Simulation summary

wurtzite GaSb (P63mc), (10-10) surface, 3.7 Å film; DFT-LDA; electron affinity: 3.82 eV; vs experiment: GaSb (F-43m): electron affinity = 4.06 eV (approximate value)
InAlO3 (R3c); SevenNet-l3i5 (machine-learned potential); V/N: 10.6 Å^3/atom
CoNiIrSi6 (Imm2); DFT-LDA; density of states within about 0.4 eV of the Fermi energy: 0.267 states/eV per atom
MgZn2Cd3O6 (P3m1); AM05 (remark: doubtful: the gap is so narrow that the bands may be inverted); mh* (harmonic average over directions): 0.265 m_0
orthorhombic germanium monosulfide, nanosheet, 1 monolayer; DFT-LDA; ionization energy: 5.16 eV; vs experiment: GeS (orthorhombic (GeS-type, Pnma)): ionisation energy = 5.7 eV (photoemission)
CdI2-type platinum diselenide, nanosheet, 2-layer slab; DFT-LDA; electron affinity: 4.89 eV
Y2Sc3N5 (C2/m); RPBE; calculated highest occupied to lowest unoccupied eigenvalue gap: 0.048 eV
In3PAsSb (Cm); GGA-PBEsol; bulk modulus K: 54 GPa
CoAgSn2 (Pmn21), (1 0 0)-oriented surface, 5.8 Å slab; GGA-PBEsol; calculated electronic band gap: 0.00 eV
TiPtSe2Te2, nanosheet; r²SCAN (remark: doubtful); ionization energy: 4.97 eV
CaBiS2F, sheet; r2SCAN+D3(BJ); calculated max. energy gap near EF: 0.969 eV; calculated highest occupied to lowest unoccupied eigenvalue gap: 0.969 eV
CoIr2Ni5Si8 (Pm); r²SCAN; formation energy: -0.54 eV/atom
RuFe2 (Fmmm), (001) surface, 6.2 Å film; GGA-PBE; average nearest-neighbor distance ⟨dNN⟩: 2.540 Å; slab thickness d between the centres of the outermost atoms: 4.195 Å; minimum atomic pair distance r_min: 2.540 Å
ScPd5I2 (I4/mmm), nanosheet, 1 monolayer; PBE+D3(BJ); formation energy: -0.54 eV/atom
AuAg (P-6m2), neutral Au self-interstitial, 36 atoms/cell; GGA-PBE; maximum host-atom displacement Δr_max: 0.939 Å
TaTiSe4 (P-6m2), neutral Ti on the Ta site, 24 atoms/cell; r²SCAN; density of states within about 0.4 eV of the Fermi energy: 0.475 states/eV per atom
WCu (P4/nmm); GGA-PBEsol; cell length a: 3.178 Å; c: 5.499 Å; theoretical density: 14.80 g/cc; average nearest-neighbor distance ⟨dNN⟩: 2.570 Å; minimum atomic pair distance r_min: 2.517 Å
ordered Mg0.5Cd0.5Te (P3m1), (11-20)-oriented surface, 6.8 Å slab; GGA-PBE; calculated lowest direct bandgap: 2.510 eV
Na2LiRh3O6 (C2/m), (0 1 0)-oriented surface, 14.1 Å slab; r²SCAN; electron affinity: 3.43 eV
CdSb-type zinc monoantimonide, (1 0 0)-oriented surface, 9.4 Å slab; HSE06@PBE; electron affinity: 3.79 eV
β-Ge3N4 (P63/m); GGA-PBEsol; calculated electronic band gap: 2.12 eV
ordered CuCl0.5I0.5 (Pmc21); PBE+D3(BJ); electron effective mass: 0.16 m_0
MnPtS4 (P2/m); r²SCAN; max. atomic spin moment ms: 3.190 Bohr magnetons
D022 tantalum trialuminide, (1 0 0)-oriented surface, 7.7 Å slab; RPBE (remark: doubtful: it includes the strain energy of another functional's geometry); γ_surf: 1.91 J/m²
zinc-blende CdSe (F-43m); SevenNet-l3i5 (machine-learned potential); V/N: 29.9 Å^3/atom; vs experiment: CdSe (P63mc): volume = 28.05 Å³/atom (diffraction)
MgCd2Hg3S6 (Cm); PBEsol+D3(BJ); electron effective mass: 0.05 m_0
zirconium oxide (ZrO2) (Pnma), (0 1 0)-oriented surface, 5.1 Å slab; GGA-PBEsol; electron affinity: 2.20 eV; vs experiment: ZrO2 (phase not stated): electron affinity = 2.4 eV
ordered HfSn0.5Si0.5O4 (Immm); GGA-PBEsol; mh* (harmonic average over directions): 1.625 m_0
Ga6AsSb5 (Cm), Si substituting for Ga (site 6 of 6), 1 in 18; TPSS; calculated highest occupied to lowest unoccupied eigenvalue gap: 0.000 eV
Ga5Al3N3Sb5 (P3m1); GGA-PBE; density of states within about 0.4 eV of the Fermi energy: 0.205 states/eV per atom
Ag4OS (P-43m); GGA-PBEsol; cell length a: 5.000 Å
AuTlSe2 (I-4m2), (100) surface, 3.7 Å film; r²SCAN; E_vac − EF: 5.60 eV